| formula | space group | case | observed | functional | remark | result |
|---|---|---|---|---|---|---|
| Ba3Ti2PbO9 | #65 | - | - | WC | - | formation energy -2.90 eV per atom |
| Mo2PtAg | #25 | - | - | PET-OMAD-S (machine-learned potential) | - | shear modulus (Hill average) 99.68 GPa; Young's modulus (Hill average) 263.0 GPa; Poisson's ratio (Hill average) 0.319; longitudinal speed of sound in a polycrystal 5.275 km/s; transverse speed of sound in a polycrystal 2.719 km/s; elastic Debye temperature 365.6 K |
| HfTiGe2 | Pmma | +2% biaxial strain in the (001) plane | - | DFT-PBEsol | - | lattice constant a 7.730 Å; lattice constant b 3.870 Å; lattice constant c 4.582 Å; density 9.005 g/cm³; mean distance to the nearest neighbour 2.735 Å; shortest distance from Hf to its first shell of neighbours 2.735 Å |
| ceria (CeO2) | - | under +1.5% shear between [110] and [001] | unstrained CeO2 (Fm-3m): static permittivity 21.2 (293 K, at 0.5 to 1.5 MHz) | DFT-PBE | - | static dielectric constant 32.2 |
| In2AlBi3 | #156 | in the unit cell of In2AlSb3 | - | DFT-PBEsol | - | elastic constant C33 86.15 GPa; elastic constant C44 14.55 GPa; Poisson's ratio (Hill average) 0.370; longitudinal speed of sound in a polycrystal 3.241 km/s; transverse speed of sound in a polycrystal 1.472 km/s; elastic Debye temperature 154.3 K |
| YAg2B2C | #139 | - | - | PW91 | - | density of states within about 0.2 eV of the Fermi level 0.261 states/eV per atom |
| Sn4Ge3Si5 | #8 | - | - | MS2 | - | volume 26.6 Å³ per atom |
| HfTa3NbC5 | #44 | ε_biax = +1.5% in the (001) plane | - | DFT-PBE | - | lattice constant a 3.235 Å; lattice constant b 4.578 Å; lattice constant c 15.81 Å; density 12.40 g/cm³; mean distance to the nearest neighbour 2.252 Å; shortest distance from Nb to its first shell of neighbours 2.257 Å |
| NbW3S2Se6 | #156 | - | - | r²SCAN+D3(BJ) | - | lattice constant a 3.302 Å; lattice constant c 25.61 Å; density 8.120 g/cm³; mean distance to the nearest neighbour 2.506 Å; shortest distance from Se to its first shell of neighbours 2.530 Å; longest distance from Se to its first shell of neighbours 2.566 Å |
| AgP2BiSe6 | - | 2D sheet, isotropic in-plane strain of -3% | - | DFT-PBE | - | theoretical smallest direct gap 1.596 eV |
| ordered Ta0.5Nb0.5Ru3 | #123 | - | - | DFT-r2SCAN | - | lattice constant a 3.876 Å; lattice constant c 7.752 Å; density 12.55 g/cm³; mean distance to the nearest neighbour 2.740 Å; shortest distance from Nb to its first shell of neighbours 2.741 Å; longest distance from Nb to its first shell of neighbours 2.742 Å |
| rock-salt TaC | Fm-3m | - | - | DFT-r2SCAN | - | density of states within about 0.2 eV of the Fermi level 0.309 states/eV per atom; mean Fermi velocity 9.876 10⁵ m/s |
| ordered Nb0.5Ta0.5C | #123 | - | - | r²SCAN+rVV10 | - | density of states within about 0.2 eV of the Fermi level 0.318 states/eV per atom; mean Fermi velocity 9.005 10⁵ m/s |
| NiO | R-3m | -1.5% biaxial strain in the (0001) plane | unstrained NiO (Fm-3m): volume 9.08 Å³/atom (diffraction) | PET-OMat-S (machine-learned potential) | - | volume 9.3 Å³ per atom |
| W2Ta | #69 | - | - | DFT-PBE | - | volume 16.7 Å³ per atom |
| Ba2VNbO6 | P4/mmm | - | - | MACE-MPA-0 (machine-learned potential) | - | lowest optical phonon at the zone centre (negative if imaginary) -29.55 cm⁻¹ |
| Ru4AsP | P4mm | - | - | DFT-r2SCAN | - | formation energy -0.12 eV per atom |
| MoAg | R-3m | - | - | EAM (force field) | - | lowest optical phonon at the zone centre (negative if imaginary) 78.03 cm⁻¹ |
| ordered ZnS0.2Se0.8 | #160 | - | ZnS0.2Se0.8 (P63mc): band gap 2.84 eV (nanostructure, UV-vis absorption edge) | AM05 | - | theoretical smallest direct gap 1.310 eV |
| Cd2Ta2O7 | #227 | ε_biax = -1.5% in the (001) plane | - | DFT-PBEsol | doubtful | energy relative to the unstrained cell 5.627 meV/atom |
| WGeSi | I4mm | at 12 GPa | - | DFT-r2SCAN | - | lattice constant a 3.209 Å; lattice constant c 7.874 Å; density 11.65 g/cm³; mean distance to the nearest neighbour 2.591 Å; shortest distance from Ge to its first shell of neighbours 2.589 Å; longest distance from Ge to its first shell of neighbours 2.640 Å |
| ZrNb5N6 | Cmmm | at 12 GPa | - | DFT-r2SCAN | - | longest distance from N to its first shell of neighbours 2.290 Å; change in volume -3.615 % |
| MgHgZn2Te4 | P-4m2 | -2.25% uniaxial strain along [100] | - | PBE+D3 | - | lowest optical phonon at the zone centre (negative if imaginary) 10.64 cm⁻¹ |
| 2H-WSe2 | P63/mmc | -1.2% biaxial strain in the (0001) plane | - | PET-OMAD-S+D3(BJ) (machine-learned potential) | - | energy relative to the unstrained cell 4.496 meV/atom; mean in-plane stress, positive in tension -3.237 GPa |